Computed values

compound, symmetry, case, functional, remark, result, measured
epsilon-Bi₂O₃, -, -, DFT-PBEsol, -, volume 17 Å^3/atom, "volume 17.62 Å³/atom (293 K, diffraction)"
MgZnSe2, P3m1, +2.25% uniaxial strain along [11-20], DFT-r2SCAN, -, orientationally averaged effective hole mass (harmonic average) 0.415 mₑ; elastic strain energy 2.249 meV/atom; uniaxial stress (tension positive) 1.288 GPa, -
LuTlSSe, R3m, -, DFT-PBE, -, average nearest-neighbor distance ⟨d_NN⟩ 2.875 angstrom, -
WS₃, P-42₁m, -, SevenNet-l3i5 (machine-learned potential), doubtful: it includes the strain energy of another functional's geometry, E_f -0.2 eV atom⁻¹, -
CoCuNi, P3m1, -, MACE-MPA-0 (machine-learned potential), -, "elastic stiffness coefficient c44 67.70 GPa; ν_H 0.299; speed of sound (longitudinal, polycrystalline) 5.595 km s⁻¹; speed of sound (shear waves, polycrystal) 2.998 km s⁻¹; Debye temperature from elastic constants 444.7 K", -
scheelite-type CeAsO₄, -, -, MACE-MPA-0 (machine-learned potential), without LO-TO splitting, maximum zone-center phonon frequency (no LO-TO splitting) 693 cm^-1, -
Sn₂GeC, P3m1, -, PET-OMAD-S (machine-learned potential), without LO-TO splitting, maximum zone-center phonon frequency (no LO-TO splitting) 504 cm^-1, -
MnFePt6, P4/mmm, +1% uniaxial strain along [110], DFT-r2SCAN, -, total magnetic moment per atom 1.2 μB/atom, -
Pd₅NiSi₃, Amm2, -, rSCAN, -, density of states within about 0.2 eV of the Fermi energy 0.211 states/eV per atom, -
CsLaSi₄, Pmmm, -, DFT-PBE, -, E_f -0.2 eV atom⁻¹, -
Ti2MoAlC2, P63mc, -, RPBE, -, volume 13 Å^3/atom, -
MnPd₂Sb, Fm-3m, same cell size and shape as MnNi₂Sb, DFT-PBEsol, -, total magnetic moment per atom 0.9 μB/atom, unstrained MnPd2Sb (L21): saturation moment per atom 1.1 μB (spontaneous magnetisation at 4.2 or 5 K)
Cu₃CSe, Amm2, [010] axis strained uniaxially by -0.8%, DFT-PBE, -, density of states within about 0.2 eV of the Fermi energy 0.496 states/eV per atom; elastic strain energy 0.098 meV/atom; uniaxial stress (tension positive) -0.345 GPa, -
Mo₃Ru₅, Pmm2, "under biaxial strain of +3% in the (001) plane, other dimensions fixed", DFT-PBE, -, density of states within about 0.2 eV of the Fermi energy 1.128 states/eV per atom; elastic strain energy 48.40 meV/atom; average in-plane stress (tensile positive) 16.92 GPa, -
MgH₂, Pnma, -, PW91, -, E_f -0.2 eV atom⁻¹, "MgH2 (rutile, P42/mnm): formation enthalpy -75.3 kJ/mol, or -0.26 eV/atom"
TiW, P2₁/m, (001) in-plane biaxial strain of +1.5%, DFT (LDA), -, volume 16 Å^3/atom, -
tetragonal K₂SnCl₆, -, -, DFT-PBE, -, crystal density 2.531 g cm⁻³; average nearest-neighbor distance ⟨d_NN⟩ 2.657 angstrom; lattice parameter a 7.157 angstrom; unit-cell edge length c 10.49 angstrom; shortest Sn nearest-neighbor distance 2.467 angstrom, "a = 7.058, c = 9.978 Å (diffraction); K2SnCl6 (Fm-3m): density 2.7 g/cm³ (specific gravity)"
Ag₂CrO₄, Cmcm, -, DFT-r2SCAN, doubtful, conduction-band effective mass 1.70 mₑ, -
TiNiAl, P3m1, -, MACE-MPA-0 (machine-learned potential), without LO-TO splitting, maximum zone-center phonon frequency (no LO-TO splitting) 293 cm^-1, -
polar orthorhombic ZrO₂, -, (100) in-plane biaxial strain of -1.2%, rigid-ion Morse (force field), -, elastic strain energy 5.509 meV/atom; average in-plane stress (tensile positive) -6.454 GPa, -
GeYSbS₄, I-4m2, -, DFT-PBE, doubtful: the gap is so narrow that the bands may be inverted, orientationally averaged effective hole mass (harmonic average) 0.080 mₑ, -
PbZrO₃, Amm2, -, TPSS, doubtful: it includes the strain energy of another functional's geometry, E_f -2.6 eV atom⁻¹, -
Bi2RuScO6, P4/mmm, -, DFT-PBE, -, total magnetic moment per atom 0.1 μB/atom, -
HgCd2S2Se, Imm2, -, SevenNet-0+D3(BJ) (machine-learned potential), -, "G_H 9.89 GPa; Young's modulus (Voigt–Reuss–Hill average) 27.96 GPa; ν_H 0.413; speed of sound (longitudinal, polycrystalline) 3.363 km s⁻¹; speed of sound (shear waves, polycrystal) 1.294 km s⁻¹; Debye temperature from elastic constants 146.3 K", -
ordered PbHf₀.₅Ti₀.₅O₃, Amm2, -, SevenNet-0 (machine-learned potential), -, E_f -2.5 eV atom⁻¹, -
Bi₂Te₃, R-3m, -, DFT-HSE06, -, computed bandgap 0.6 eV, band gap 0.13 eV (trigonal)
Fe₄Ni, R-3m, -, DFT-PBE, -, largest single-site spin moment (m_max) 2.588 μ_B, -
CsCoCl₃, P6₃/mmc, under 1 GPa, DFT-PBE, "doubtful: the average over energy may be far from the value at the Fermi level itself, and can even change the other way", density of states within about 0.2 eV of the Fermi energy 0.750 states/eV per atom, -
In2Ge2O5, P-3m1, -, rev-vdW-DF2, -, E_f -1.2 eV atom⁻¹, -
Al₆AsSb₅, Cm, -, DFT-PBEsol, -, crystal density 4.151 g cm⁻³; average nearest-neighbor distance ⟨d_NN⟩ 2.601 angstrom; lattice parameter a 14.27 angstrom; lattice parameter b 4.306 angstrom; unit-cell edge length c 12.17 angstrom; β (conventional cell) 115.2 °, -
HfRhGe, P-62m, under 2 GPa, DFT-PBEsol, -, density of states within about 0.2 eV of the Fermi energy 0.660 states/eV per atom, -
ordered Si₀.₅Ge₀.₂₅Sn₀.₂₅, P3m1, under 4 GPa, MACE-MPA-0 (machine-learned potential), without LO-TO splitting, maximum zone-center phonon frequency (no LO-TO splitting) 430 cm^-1, -